Compound, Symmetry, Case, measured, Theory, Remark, Result
PtSnO4, I4_1md, treated as non-magnetic, -, r2SCAN+rVV10, -, ρ 9.17 g/cm3; cohesion energy 4.79 eV per atom
Sc2B, P63/mmc, -, -, r2SCAN, the magnetic order is undecided, maximum on-site magnetic moment 0.44 Bohr magnetons; net magnetization 0.11 T; absolute value of the spin polarization at E_F 10 %; energy of the lowest non-ferromagnetic order relative to the ferromagnetic state 3 meV per magnetic atom
Co4GeSi, Pbam, -, -, PBEsol, -, heat of formation -0.33 eV per atom
Li7O2, I4/mmm, -, -, r2SCAN, -, average volume per atom 12.2 Å³ per atom
MgMnB4, Pbam, -, -, r2SCAN, -, average volume per atom 8.7 Å³ per atom
Nb2Mn, I4/mmm, "(112) surface, no spin", -, r2SCAN, -, surface energy per unit area 2.69 J m⁻²
Sr3CoRuO6, C2/c, -, -, r2SCAN+U, -, maximum on-site magnetic moment 2.60 Bohr magnetons; net magnetization 0.00 T; energy of the lowest non-ferromagnetic order relative to the ferromagnetic state -2 meV per magnetic atom
Sb4Te3, R-3m, -, -, G₀W₀@HSE06 with spin-orbit coupling, -, "E_inv (G0W0, negative for inverted bands) -1.02 eV; G₀W₀ margin of the topological class 0.80 eV"
Ba2CuCoN2, Pbcm, -, -, r2SCAN, -, ρ 5.83 g/cm3; ΔE vs. competing phases 26 meV per atom; cohesion energy 4.21 eV per atom
Na2Ba5Sr10Si32, P1, -, -, r2SCAN, -, heat of formation -0.37 eV per atom
Ag2TaSbO6, Imm2, -, -, r2SCAN, -, theoretical minimum direct energy gap 1.36 eV
BaNi2Fe8O13(TeO3)2, R3, -, -, r2SCAN+U+rVV10, -, compression modulus 75 GPa
Mo2AlGe3, P1, -, -, r2SCAN, -, heat of formation -0.19 eV per atom
Ba2HfNbTe6, P2_1/m, -, -, r2SCAN+rVV10, -, average volume per atom 32.5 Å³ per atom
MnTc3O8, P2, -, -, r2SCAN, -, magnetic moment per atom 0.00 Bohr magnetons per atom
Bi4O5S, Pca2_1, -, -, r2SCAN+rVV10, -, ρ 9.16 g/cm3; ΔE vs. competing phases 17 meV per atom; cohesion energy 3.96 eV per atom
KMgH3 (potassium magnesium hydride), Pm-3m, (211) slab, -, r2SCAN, -, surface energy per unit area 0.54 J m⁻²
NiGa, C2/m, -, NiGa (Pm-3m): volume = 12.09 Å³/atom (diffraction), r2SCAN, -, average volume per atom 13.2 Å³ per atom
InVO4, P21/m, -, -, r2SCAN, -, optical dielectric constant calculated with r2SCAN 6.53
Ti2(CN2)N2, Immm, -, -, r2SCAN+rVV10, -, theoretical bandgap 0.93 eV
Gd3O4, C2/m, -, -, r2SCAN, -, maximum on-site magnetic moment 6.86 Bohr magnetons; net magnetization 0.00 T; energy of the lowest non-ferromagnetic order relative to the ferromagnetic state -11 meV per magnetic atom
FeIrGa, Pnma, -, -, "r2SCAN with spin-orbit coupling, self-consistent", -, self-consistent r2SCAN magnetocrystalline anisotropy constant K 5.80 MJ/m³; MCA energy per magnetic atom calculated self-consistently with r²SCAN 1.464 meV
Fe3Ir3Ga2B, Fmm2, -, -, r2SCAN+rVV10, -, average volume per atom 12.8 Å³ per atom
K3Si3N5, P-1, -, -, HSE06, -, theoretical bandgap 3.72 eV